CsMnFeSb₂ (space group Cmmm, No. 65) / DFT-r2SCAN / density: 5.33 g/cm³ / cohesive energy: 3.03 eV/atom / states at Fermi level: 0.421 per eV per atom
Bi₂Mn₂Se₅ (space group R3̄m, No. 166) / DFT-HSE06 / calculated least direct gap: 0.89 eV
Pb3(AsO4)2 (space group C2) / the study of doping limits (r²SCAN, against HSE06's band edges) / p-type doping limit above the valence-band top: 1.34 eV / n-type doping limit below the conduction-band bottom: 1.54 eV
CaPtGe (space group Pnma) / DFT-r2SCAN / net magnetic moment: 0.0 μB per atom
KAgS (space group P6₃/mmc, No. 194) / DFT-HSE06 / calculated least direct gap: 1.38 eV
Zr₂WCo₃ (space group R3̄m, No. 166) / DFT-r2SCAN / density: 9.97 g/cm³ / cohesive energy: 5.72 eV/atom / states at Fermi level: 0.72 per eV per atom
RhPdCd2H (space group P4/mmm) / DFT-r2SCAN / shear modulus: 38 GPa / Young's modulus: 104 GPa
Mn₂Fe₂SiP (space group Pm, No. 6) / DFT-r2SCAN / volume: 12 Å³ per atom
ThNbSCl₇ (space group P1̄, No. 2) / DFT-HSE06 / calculated band gap: 2.7 eV
Mn₆Ru₂Zn (space group I4/mmm, No. 139) / DFT-r2SCAN / density: 7.94 g/cm³ / cohesive energy: 3.85 eV/atom / states at Fermi level: 0.53 per eV per atom
Hg4O2BrF (space group Cc) / r²SCAN+rVV10 / calculated band gap: 2.0 eV
NaLuHf₂O₆ (space group Pmn2₁, No. 31) / r²SCAN+rVV10 / volume: 12 Å³ per atom
SbB₃S₆ (space group Cc, No. 9) / DFT-r2SCAN / formation energy: -0.4 eV per atom
ZrIrBi (space group F4̄3m, No. 216) / r²SCAN+rVV10 / net magnetic moment: 0.0 μB per atom
Li₄FePd₅ (space group P4/mmm, No. 123) / DFT-r2SCAN / net magnetic moment: 0.0 μB per atom
ZnCN₂ (space group R3̄m, No. 166) / DFT-r2SCAN / volume: 11 Å³ per atom [measured: ZnCN2 (I-42d): volume 13.16 Å³/atom (293 K, diffraction)]